DFT results

formula  space group  system  theory  remark  result  measured
(001)-oriented rock-salt CsCl surface  #225  10.6 Å thick film  DFT-r2SCAN  -  ionisation energy 6.08 eV  CsCl (Pm-3m): ionisation energy 7.71 eV (photoelectric threshold)
AlGaP$_{2}$  #160  neutral Ga-on-Al antisite defect (GaAl), supercell size: 28 atoms, reference: pure elements  WC  doubtful: it includes the strain energy of another functional's geometry  ΔE$_{f}$ 0.44 eV  -
(100)-oriented BiCuAu surface  #129  10.5 Å thick film  DFT-PBEsol  -  surface formation energy 0.77 J/m2  -
NiMo$_{3}$B$_{3}$  #63  -  DFT-r2SCAN  -  N(E) within ~0.4 eV of E$_{F}$ 0.366 states/eV per atom  -
TiHf$_{2}$Se$_{6}$  #164  Nb substitutional on Ti (NbTi), 1-in-4 replacement  r²SCAN+D3(BJ)  -  N(E) within ~0.4 eV of E$_{F}$ 0.184 states/eV per atom  -
ScBi3O4Se2  Amm2  -  DFT-PBEsol  -  mass density 8.524 g cm⁻³; mean nearest-neighbour distance 2.361 Å; lattice parameter a 5.392 Å; lattice parameter b 5.387 Å; length of lattice vector c 11.99 Å; mean bond length at the Bi site for 4-fold coordination 2.311 Å  -
(11$\bar{2}$0)-oriented HfSiC$_{2}$ surface  #156  10.0 Å thick film  HSE06@PBE  -  ionisation energy 4.12 eV  -
SnCdO$_{3}$  #155  -  DFT-PBE  -  electron effective mass 0.14 m₀  -
(11$\bar{2}$0)-oriented AlCu surface  #166  8.2 Å thick film  DFT-r2SCAN  -  mean nearest-neighbour distance 2.541 Å; distance between the top and bottom atomic planes of the slab 6.997 Å; shortest interatomic contact 2.454 Å  -
(11$\bar{2}$0)-oriented GaInN$_{2}$ surface  #160  5.1 Å thick film  HSE06@PBE  -  calculated VBM–CBM gap 1.41 eV  In0.5Ga0.5N (alloy, wurtzite, P63mc): band gap 1.75 eV (film, 295 K, optical absorption)
α-Li$_{3}$N  -  Pb substitutional on Li (PbLi) (6-fold site), 1-in-24 replacement  DFT-PBEsol  -  lattice parameter a 3.621 Å; length of lattice vector c 3.907 Å; average distance from the impurity site to the 6 nearest atoms 2.501 Å; volume change per atom 2.275 %  -
(001)-oriented Ti$_{2}$FeS$_{4}$ surface  #12  10.0 Å thick film  DFT (LDA)  doubtful  mean nearest-neighbour distance 2.249 Å; distance between the top and bottom atomic planes of the slab 9.453 Å; shortest interatomic contact 2.206 Å  -
TaSiC$_{2}$  #156  -  DFT (LDA)  -  N(E) within ~0.2 eV of E$_{F}$ 0.508 states/eV per atom; average Fermi velocity 3.250 10⁵ m/s  -
Bi2Sb2As2Se2Te7  -  sheet  DFT-r2SCAN  doubtful  CBM depth below vacuum 4.62 eV  -
Ti$_{2}$HfN$_{3}$  #164  Zr substitutional on Hf (ZrHf), 1-in-4 replacement  DFT-PBEsol  -  N(E) within ~0.4 eV of E$_{F}$ 0.361 states/eV per atom  -
NiAs-type ScTe  #194  vanadium substitutional on Sc, 1-in-18 doping, with +1% equibiaxial strain parallel to (0001)  DFT-PBEsol  -  N(E) within ~0.4 eV of E$_{F}$ 0.754 states/eV per atom; spin polarization near the Fermi level 4.75 %; total spin magnetic moment of the cell 2.904 μB; largest atomic spin magnetic moment 2.358 μB  -
(110)-oriented pyrite-type RuO$_{2}$ surface  -  3.4 Å thick film  DFT-PBEsol  -  mean nearest-neighbour distance 1.878 Å; distance between the top and bottom atomic planes of the slab 2.831 Å; shortest interatomic contact 1.836 Å  -
1T-SnSSe  -  sheet, 4-layer  r²SCAN+rVV10  doubtful  ionisation energy 6.67 eV  -
ZrTi2  P6/mmm  (10-10) surface, 16.1 Å film  DFT-PBE  -  N(E) within ~0.2 eV of E$_{F}$ 1.333 states/eV per atom  -
SnS$_{2}$  #141  P substitutional on S (PS), 1-in-16 replacement  DFT-r2SCAN  -  lattice parameter a 7.407 Å; length of lattice vector c 10.48 Å; average distance from the impurity site to the 3 nearest atoms 2.584 Å; volume change per atom 1.328 %  -
LiNiOS  P3m1  -  DFT-r2SCAN  -  N(E) within ~0.4 eV of E$_{F}$ 0.522 states/eV per atom  -
Li$_{3}$Sb  #221  neutral Li vacancy (VLi) (site 2 of 2), 32-atom host supercell  DFT-PBEsol  -  N(E) within ~0.4 eV of E$_{F}$ 0.404 states/eV per atom  -
Ni$_{3}$Pd$_{2}$Pt$_{2}$IrSi$_{4}$  #6  -  SevenNet-0 (machine-learned potential)  -  enthalpy of formation -0.63 eV atom⁻¹  -
(11$\bar{2}$0)-oriented SnSi$_{3}$ surface  #156  H-terminated 6.0 Å slab  DFT (LDA)  doubtful: it includes the strain energy of another functional's geometry  excess energy per unit surface area vs. the bulk and free H$_{2}$ molecules 0.022 J/m2  -